Calculated properties

At the N12 level, ordered ZnS0.5Te0.5 (space group P3m1) (uniaxial strain ∥ [0001]: -1.5%) shows a V/N of 23.4 Å3/atom. According to DFT (LDA), InGaO3 II has a V/N of 11.4 Å3/atom. When it is measured, the volume is 11.42 Å³/atom (diffraction). At the DFT-r2SCAN level, NiAlGe (space group F-43m) (at 12 GPa) shows a V/N of 13.5 Å3/atom. At the PET-OMAD-S (machine-learned potential) level, Zn3AsCl3 (space group Pm) shows a V/N of 25.1 Å3/atom. According to DFT-r2SCAN, Ta5NbN6 (space group P-62m) has a V/N of 10.6 Å3/atom. At the DFT (LDA) level, NbIr (space group P4/mmm) (-0.5% uniaxial strain along [100]) shows a V/N of 15.3 Å3/atom. As measured, unstrained NbIr (P4/mmm) has a volume of 15.68 Å³/atom (diffraction). According to r²SCAN+rVV10, BaPbHf2O6 (space group Cm) has a V/N of 15.6 Å3/atom. At the mBEEF level, InAl2BP4 (space group R3m) (at 4 GPa) shows a V/N of 18.6 Å3/atom. At the PET-OMat-S (machine-learned potential) level, BaRh2Sb2 (space group I4/mmm) shows a V/N of 25.5 Å3/atom. According to WC, ordered Ga0.25Al0.75Sb (space group Pmm2) has a V/N of 28.9 Å3/atom. According to DFT-PBEsol, rhombohedral Ba2BiTaO6 (at 5 GPa) has a V/N of 15.0 Å3/atom. At the DFT (LDA) level, B2 FeSi (at 3 GPa) shows a V/N of 9.8 Å3/atom. At the PET-MAD-S 1.6 (machine-learned potential) level, In2GaAlP4 (space group Pmm2) shows a V/N of 22.9 Å3/atom. According to BLYP, SrPt2In2 (space group I4/mmm) has a V/N of 25.2 Å3/atom. At the rVV10 level, CdNS3 (space group R-3) shows a V/N of 19.0 Å3/atom. At the PET-OMat-S (machine-learned potential) level, LaYCo (space group Immm) shows a V/N of 26.2 Å3/atom. At the PET-OMat-S (machine-learned potential) level, Ba4TeSI2 (space group P2/m) shows a V/N of 41.6 Å3/atom. According to rev-vdW-DF2, ordered Ta0.5Nb0.5Mo4 (space group Cmmm) has a V/N of 16.0 Å3/atom. At the DFT (LDA) level, Zr2N2S (space group P-3m1) shows a V/N of 14.0 Å3/atom. In the lab, it shows a volume of 14.43 Å³/atom (diffraction). At the DFT-r2SCAN level, rock salt ZrN shows a V/N of 12.1 Å3/atom. In the lab, ZrN (Fm-3m) shows a volume of 11.99 Å³/atom (diffraction). At the SOGGA level, Nb2VMn3 (space group P4/mmm) shows a V/N of 13.0 Å3/atom. According to PET-MAD-S 1.6 (machine-learned potential), ordered Mg1.5Hg0.5IrCu3 (space group R3m) has a V/N of 14.6 Å3/atom. At the SevenNet-0 (machine-learned potential) level, ordered Sr0.5Ca0.5Se2 (space group P2/c) shows a V/N of 29.0 Å3/atom. At the optPBE-vdW level, CrMn2Ni (space group P4/mmm) (uniaxial strain ∥ [100]: -0.75%) (remark: doubtful) shows a V/N of 12.0 Å3/atom. At the r²SCAN+rVV10 level, CdGaAsSe (space group R3m) shows a V/N of 25.1 Å3/atom. At the BLYP level, KLi2As (space group R3m) shows a V/N of 26.8 Å3/atom. At the AM05 level, Mg3STe2 (space group Imm2) shows a V/N of 29.6 Å3/atom. According to DFT-HSE06, Ti2CO (space group I4_1/amd) has a V/N of 9.8 Å3/atom. At the DFT-HSE06 level, ordered Al0.25In0.75P0.75Sb0.25 (space group Pm) (uniaxial strain ∥ [100]: +1.2%) shows a V/N of 26.4 Å3/atom. At the r²SCAN+SOC level, BaMg2AgSi (space group I4mm) shows a V/N of 25.2 Å3/atom. At the HSE06+D3(BJ) level, Hf3S5Se (space group Cm) shows a V/N of 21.7 Å3/atom. According to WC, RbAuO2 (space group Cmcm) has a V/N of 21.8 Å3/atom. Experimentally, RbAuO2 (Cmcm) has a volume of 20.89 Å³/atom (diffraction).